Computed values

Pb2ZrTiO6 (Cm) / GGA-PBEsol / length of lattice vector a: 5.938 Å / length of lattice vector b: 5.771 Å / c lattice constant: 7.931 Å
Li₂AgSn₂ (I4₁/amd, tetragonal) / GGA-PBEsol / length of lattice vector a: 4.553 Å / c lattice constant: 19.80 Å / mass per unit volume: 5.813 g cm⁻³ / average nearest-neighbor distance: 2.735 Å / shortest interatomic distance: 2.728 Å [experiment: a = 4.563, c = 20.182 Å (single crystal, single-crystal X-ray diffraction)]
In₆P₅Sb (P1, triclinic), substitutional Si on the P site (site 4 of 5), 1/15 substitution / GGA-PBEsol / length of lattice vector a: 4.202 Å / length of lattice vector b: 8.492 Å / c lattice constant: 9.514 Å / doped-site bond distance d_avg, averaged over the 4 nearest neighbours: 2.545 Å / relative change in volume per atom: 0.176 %
HfZrN₂ (P4/nmm, tetragonal) / GGA-PBEsol / length of lattice vector a: 3.195 Å / c lattice constant: 18.13 Å
HfZrC₂ (R-3m, rhombohedral), substitutional Cl on the C site, 1/32 substitution / r²SCAN / length of lattice vector a: 3.320 Å / c lattice constant: 16.27 Å / doped-site bond distance d_avg, averaged over the 6 nearest neighbours: 2.524 Å / relative change in volume per atom: 1.299 %
HfTa₂Nb₄N₇ (C2/m, monoclinic), substitutional Bi on the Ta site, 1/6 substitution / GGA-PBE / length of lattice vector a: 10.40 Å / length of lattice vector b: 3.137 Å / c lattice constant: 9.698 Å / doped-site bond distance d_avg, averaged over the 6 nearest neighbours: 2.374 Å / relative change in volume per atom: 2.816 %
VO₂(R), substitutional Bi on the vanadium site, 1/8 substitution / GGA-PBEsol / length of lattice vector a: 4.597 Å / c lattice constant: 2.921 Å / doped-site bond distance d_avg, averaged over the 6 nearest neighbours: 2.227 Å / relative change in volume per atom: 7.059 %
TaNb₂C₃ (P-3m1, trigonal), substitutional Sb on the Nb site, 1/8 substitution / GGA-PBEsol / length of lattice vector a: 3.176 Å / c lattice constant: 7.711 Å / doped-site bond distance d_avg, averaged over the 6 nearest neighbours: 2.261 Å / relative change in volume per atom: 2.112 %
Ge₁₁Si (P1, triclinic) / GGA-PBEsol / length of lattice vector a: 8.014 Å / length of lattice vector b: 8.015 Å / c lattice constant: 10.58 Å
SnS₂ (I4₁/amd, tetragonal), substitutional In on the Sn site, 1/8 substitution / GGA-PBE / length of lattice vector a: 7.464 Å / c lattice constant: 10.59 Å / doped-site bond distance d_avg, averaged over the 6 nearest neighbours: 2.655 Å / relative change in volume per atom: 0.398 %
GaAl₂B₂N₅ (R3m, rhombohedral), substitutional C on the N site (site 3 of 5), x_C = 20% / GGA-PBE / length of lattice vector a: 2.937 Å / c lattice constant: 37.04 Å / mean distance between the dopant and the closest atom: 1.577 Å / relative change in volume per atom: 2.467 %
Ga2AlN3 (P3m1), C substituting for N (site 1 of 6), 1 in 24 / GGA-PBEsol / length of lattice vector a: 3.162 Å / c lattice constant: 15.46 Å / doped-site bond distance d_avg, averaged over the 4 nearest neighbours: 1.955 Å / relative change in volume per atom: 0.658 %
chalcopyrite AgAlS2 (I-42d) / GGA-PBEsol / length of lattice vector a: 5.630 Å / c lattice constant: 10.44 Å [experiment: a = 5.695, c = 10.26 Å (chalcopyrite)]
Mo₃TlTe₃ (P6₃/m, hexagonal) / GGA-PBE / length of lattice vector a: 9.745 Å / c lattice constant: 4.609 Å / mass per unit volume: 7.665 g cm⁻³ / average nearest-neighbor distance: 2.877 Å / shortest interatomic distance: 2.656 Å [experiment: a = 9.428, c = 4.583 Å]
CdHgS₂ (R3m, rhombohedral) / GGA-PBEsol / length of lattice vector a: 4.147 Å / c lattice constant: 20.25 Å / mass per unit volume: 6.228 g cm⁻³ / average nearest-neighbor distance: 2.533 Å / shortest interatomic distance: 2.529 Å
In₂Ga₂SSe₃ (R3m, rhombohedral) / PBE+D3(BJ) / length of lattice vector a: 3.852 Å / c lattice constant: 48.47 Å
Zr2Ni (I4/mcm), Cu substituting for Ni, under +1.2% of biaxial strain in the (001) plane, 25% Cu / LDA / length of lattice vector a: 6.444 Å / c lattice constant: 5.028 Å / doped-site bond distance d_avg, averaged over the 10 nearest neighbours: 2.699 Å / relative change in volume per atom: 0.059 %
TaWO₄ (P-6m2, hexagonal) / rVV10 / length of lattice vector a: 2.929 Å / c lattice constant: 9.819 Å
WMoSi4 (Fddd) / GGA-PBEsol / length of lattice vector a: 6.395 Å / length of lattice vector b: 6.400 Å / c lattice constant: 15.64 Å
SnGeSi (P-3m1) / GGA-PBEsol / length of lattice vector a: 4.150 Å / c lattice constant: 10.23 Å
4H-ZnS, substitutional Cl on the S site (site 2 of 2), 6.25% Cl doping, +2.4% biaxial strain in the (0001) plane / GGA-PBE / length of lattice vector a: 3.941 Å / c lattice constant: 12.55 Å / doped-site bond distance d_avg, averaged over the 4 nearest neighbours: 2.608 Å / relative change in volume per atom: 1.035 %
rhombohedral Cr₂S₃, substitutional P on the S site, 1/18 substitution / r²SCAN / length of lattice vector a: 5.957 Å / c lattice constant: 16.67 Å / doped-site bond distance d_avg, averaged over the 4 nearest neighbours: 2.415 Å / relative change in volume per atom: -0.442 %
Pb₄SSeTe₂ (C2/m, monoclinic) / GGA-PBEsol / length of lattice vector a: 14.57 Å / length of lattice vector b: 4.400 Å / c lattice constant: 7.619 Å / mass per unit volume: 8.252 g cm⁻³ / average nearest-neighbor distance: 3.049 Å / angle β between the conventional lattice vectors a and c: 100.0 deg
B2 LiHg / GGA-PBEsol / length of lattice vector a: 3.259 Å [experiment: a = 3.287 Å (CsCl type)]